Simulation summary

crystal  space group  case  expt.  theory  result
Bi2Te3-type In2Te3  R-3m  -  -  G0W0@HSE06 with spin-orbit coupling  inversion energy by G0W0 (negative if inverted) -0.26 eV; margin of the class by G0W0 0.26 eV
rhombohedral Fe3Ge2  R-3m  -  -  r²SCAN  calculated band gap 0.00 eV
monoclinic NiKSbO4  Cm  -  -  r2SCAN+U  magnetic moment 0.00 μB/atom
orthorhombic Rh3B  Pnma  -  -  r²SCAN  volume 11.9 Å³/atom
orthorhombic SnAu2SeS2  Cmc21  -  -  r2SCAN+rVV10  formation energy -0.19 eV/atom
orthorhombic Ag2Se  Pnma  -  -  r²SCAN  bulk modulus 63 GPa
orthorhombic Sc5AsSe4  Immm  -  -  r²SCAN  formation energy -1.79 eV/atom
TiNbIr2  P4/mmm  -  -  r²SCAN  shear modulus 113 GPa; Young's modulus 295 GPa
cubic PtNa2H6  Fm-3m  -  -  r²SCAN  bulk modulus 26 GPa
orthorhombic ZnY2Si3  Fddd  -  -  r²SCAN  volume 19.0 Å³/atom
(211)-oriented cubic Co2Re surface  Fd-3m  -  -  r²SCAN  work function 4.68 eV
chalcopyrite MgSiP2  I-42d  -  volume 20.65 Å³/atom (diffraction)  r2SCANh  volume 20.8 Å³/atom
CuAlTeSe  I212121  -  -  r2SCAN+rVV10  magnetic moment 0.00 μB/atom
rhombohedral VMg3O6  R-3  -  -  r²SCAN  volume 10.4 Å³/atom
orthorhombic Ni3CaBaGe2  Pmma  -  -  r²SCAN  density 5.91 g/cm³; energy above competing phases 44 meV/atom; cohesive energy 4.13 eV/atom; states at Fermi level 0.53 per eV per atom
orthorhombic CoBiO3  Pnma  -  CoBiO3 (tetragonal perovskite, P4mm): band gap 1.7 eV (powder, soft X-ray emission and absorption)  PBEsol+DMFT at 600 K, paramagnetic  largest instantaneous local moment along one axis by DMFT 3.72 μB; paramagnet's largest lasting local moment along one axis by DMFT 3.68 μB; gap of the paramagnet by DMFT 2.74 eV
beta-FeBiO3  Pnma  -  -  r2SCAN+U  formation energy -1.51 eV/atom
Nb2Mn3Ni  P63/mmc  (10-10) surface  -  r²SCAN  surface energy 2.16 J/m2
hexagonal Ni4YB  P6/mmm  -  -  r²SCAN  magnetic moment 0.00 μB/atom
antiperovskite Yb3SnO  Pm-3m  -  volume 22.63 Å³/atom (diffraction)  r2SCAN+rVV10  volume 21.2 Å³/atom
tetragonal SnGa4Sb2Te  I-42m  -  -  r2SCAN+rVV10  shear modulus 31 GPa; Young's modulus 76 GPa
TiFeSb  F-43m  (331) surface  -  r²SCAN  surface energy 1.61 J/m2
rhombohedral IrKS2  R-3m  -  -  r²SCAN  volume 20.0 Å³/atom
rhombohedral ordered Cd0.8Zn0.2Te  R3m  -  -  r2SCAN+rVV10  density 5.75 g/cm³; energy above competing phases 14 meV/atom; cohesive energy 2.46 eV/atom
monoclinic CaSi7N10  Pc  -  -  HSE  volume 11.8 Å³/atom
triclinic MoHf2O6  P-1  double counting: fixed, bands: pbesol, kelvin: 600  -  PBEsol+DMFT at 600 K with a fixed double counting, paramagnetic  paramagnet's gap by DMFT 0.59 eV; paramagnet's largest lasting local moment along one axis by DMFT 1.82 μB; largest instantaneous local moment along one axis by DMFT 2.20 μB
orthorhombic SiSe  Cmc21  -  -  r²SCAN  magnetic moment 0.00 μB/atom
tetragonal Sc2Cu2Sr3O5S2  I4/mmm  -  -  r²SCAN  shear modulus 50 GPa; Young's modulus 128 GPa
cubic ordered In1.5Ga0.5O3  Ia-3  -  -  r²SCAN  bulk modulus 177 GPa
NaTlS3  Cm  -  -  r2SCAN+rVV10  volume 25.2 Å³/atom
orthorhombic CoLa2O4  -  -  -  DFT (HSE06)  band gap of the HSE06 run from which G0W0 starts 3.32 eV
orthorhombic Rb2S5  P212121  -  density 2.618 g/cm³ (orthorhombic)  r²SCAN  density 2.68 g/cm³; energy above competing phases -14 meV/atom; cohesive energy 3.05 eV/atom